{"formula": "YHf2Al4", "sg": "I4/mmm", "case": "+1.6% biaxial strain in the (001) plane, other dimensions held", "xc": "r2SCAN", "⟨dNN⟩ [Å]": 2.832, "minimum distance from Y to its nearest neighbors [Å]": 3.078, "longest Y bond length in the first coordination shell [Å]": 3.078}
{"formula": "Fe3C", "sg": "P6322", "case": "-2.25% biaxial strain in the (0001) plane, other dimensions held", "xc": "PBEsol+DMFT", "largest paramagnetic-state d-shell local moment at long times [Bohr magnetons]": 0.896, "max. d-shell μ_inst [Bohr magnetons]": 1.970, "effective mass enhancement": 2.216}
{"formula": "ordered Hg₀.₇₅Mg₀.₂₅Te", "sg": "R3m", "xc": "PBEsol", "calculated density [g cm⁻³]": 6.875, "⟨dNN⟩ [Å]": 2.810, "lattice parameter a [Å]": 4.607, "c-axis length [Å]": 44.81, "average distance from the Mg site to its 4 nearest neighbors [Å]": 2.793}
{"formula": "BaAgPO₄", "sg": "P4̄2₁m", "xc": "r2SCAN", "E_f [eV atom⁻¹]": -2.3}
{"formula": "SrPdSb", "sg": "P6₃/mmc", "xc": "SevenNet-0 (machine-learned potential)", "shear modulus (VRH average) [GPa]": 18.51, "VRH-averaged elastic modulus E [GPa]": 49.89, "elastic tensor component C11 [GPa]": 105.3, "elastic tensor component C12 [GPa]": 67.83, "elastic tensor component C13 [GPa]": 31.22, "elastic tensor component C33 [GPa]": 59.60}
{"formula": "C6H10N2O4", "sg": "Ibam", "case": "at 8 GPa", "xc": "DD-r²SCANH", "calculated direct gap Eg,dir [eV]": 3.220}
{"formula": "Ti₅Pt₃", "sg": "P4/mmm", "xc": "MACE-MPA-0 (machine-learned potential)", "remark": "doubtful: it relaxed to a cell whose proportions differ from the given one's by over 8%", "B0 [GPa]": 186}
{"formula": "Hf₂TaVGe₂", "sg": "Immm", "xc": "MACE-MPA-0 (machine-learned potential)", "volume [Å³ per atom]": 17}
{"formula": "KAl₆", "sg": "Pm3̄m", "xc": "HSE06", "remark": "without LO-TO splitting", "highest optical phonon frequency at Γ [cm^-1]": 520}
{"formula": "Ca₂NbN₃", "sg": "C2/c", "case": "(010) in-plane biaxial strain of -3%, no out-of-plane cell relaxation", "xc": "r2SCAN", "hole effective mass (harmonic mean over directions) [mₑ]": 1.597, "strain energy per atom [meV atom⁻¹]": 19.84, "⟨σ∥⟩ (tension positive) [GPa]": -6.820}
{"formula": "C₈H₆BrN₃O₂", "sg": "P1̄", "case": "-2.4% isotropic strain within the (001) plane", "xc": "LDA", "calculated direct gap Eg,dir [eV]": 2.990}
{"formula": "YPb2", "sg": "I41/amd", "xc": "LDA", "remark": "without LO-TO splitting", "highest optical phonon frequency at Γ [cm^-1]": 128}
{"formula": "ordered Hg₀.₅Zn₀.₅S₀.₇₅Te₀.₂₅", "sg": "R3m", "case": "-1% isotropic strain within the (112̄0) plane", "xc": "r2SCAN", "strain energy per atom [meV atom⁻¹]": 1.362, "⟨σ∥⟩ (tension positive) [GPa]": -0.898}
{"formula": "SnTa₂Se₄", "sg": "C2/m", "xc": "HSE06", "remark": "doubtful: it includes the strain energy of another functional's geometry", "E_f [eV atom⁻¹]": -0.7}
{"formula": "cubic BN", "case": "-2% isotropic strain within the (111) plane", "xc": "PBEsol", "volume [Å³ per atom]": 6, "experiment": "unstrained BN (F-43m): volume 5.91 Å³/atom (diffraction)"}
{"formula": "ordered Ge₀.₇₅Si₀.₂₅", "sg": "P2₁/m", "case": "+1% isotropic strain within the (001) plane", "xc": "CHGNet 0.3.0 (machine-learned potential)", "lowest zone-centre optic mode frequency (negative when imaginary) [cm^-1]": 16.37}
{"formula": "Y2V2O7", "sg": "Fd-3m", "case": "at 6 GPa", "xc": "HSE06", "largest local spin magnetic moment μ_spin [Bohr magnetons]": 0.994}
{"formula": "HfZr₂VN₄", "sg": "Cm", "xc": "HSE06", "calculated bandgap energy [eV]": 0.0}
{"formula": "TiFe₆Ge₆", "sg": "Immm", "xc": "MACE-MPA-0 (machine-learned potential)", "B0 [GPa]": 148}
{"formula": "ordered Cd₀.₈Zn₀.₂S", "sg": "R3m", "case": "(0001) in-plane biaxial strain of +2.4%, no out-of-plane cell relaxation", "xc": "PBEsol", "calculated direct gap Eg,dir [eV]": 1.008}
{"formula": "TaNb₂W₄Cr", "sg": "R3̄m", "xc": "MACE-MPA-0 (machine-learned potential)", "remark": "without LO-TO splitting", "highest optical phonon frequency at Γ [cm^-1]": 250}
{"formula": "Ti₆Al₂PN", "sg": "C2/m", "xc": "PBEsol", "volume [Å³ per atom]": 15}
{"formula": "Fe₅Sn₂Si", "sg": "Cmmm", "case": "+3% [010] uniaxial strain, lateral dimensions fixed", "xc": "HSE06", "remark": "not the ground state; doubtful: the run may have ended in a false, metastable or unconverged electronic or spin state", "DOS near EF (about ±0.4 eV) [states/eV per atom]": 0.338, "spin polarization around the Fermi energy [%]": -33.30, "largest local spin magnetic moment μ_spin [Bohr magnetons]": 3.029}
{"formula": "MgCu2GeSe4", "sg": "I-4", "xc": "N12-SX", "calculated direct gap Eg,dir [eV]": 1.412, "median photon energy of the optical transitions [eV]": 5.083}